First-principles data

With DD-r2SCANH with spin-orbit coupling, we obtain for Na2Pb2O3 in I213 a smallest vertical gap relative to the band gap Eg, both from DD-r2SCANH of 0.02 eV.
Calculations on VSi2O6 in P-1, No. 2 with r2SCAN+rVV10 (remark: the magnetic order is undecided) yield a maximum local magnetic moment of 0.76 μ_B, a saturation magnetization of 0.11 T and a FM stabilisation energy against the most favourable competing order of 0.0 meV per magnetic atom.
Calculations on LaMnO3 in C2/c, No. 15 with r2SCAN+U yield an E_f of -3.01 eV atom⁻¹. As measured, LaMnO3 (Pnma) has a formation enthalpy of -1425 kJ/mol, or -2.954 eV/atom (298.15 K, experimental standard enthalpy).
With r²SCAN, we obtain for ZrIrBe in P-62m a ρ of 10.41 g/cm^3, an atomisation energy per atom of 6.19 eV atom⁻¹ and a DOS(EF) of 0.791 per eV per atom.
Calculations on Cs3Rb2OBr3 in P4/mmm, No. 123 with r2SCAN+rVV10 yield a magnetic moment of 0.00 Bohr magnetons per atom.
Calculations on Zn2PdO3 in P2/m, No. 10 with r²SCAN yield a magnetic moment of 0.00 Bohr magnetons per atom.
With r2SCAN+rVV10, we obtain for KBOS in Cc a volume of 20.3 A^3/atom.
Calculations on Hf2SnO6 in Pbcn, No. 60 with r2SCANh yield a volume of 12.1 A^3/atom.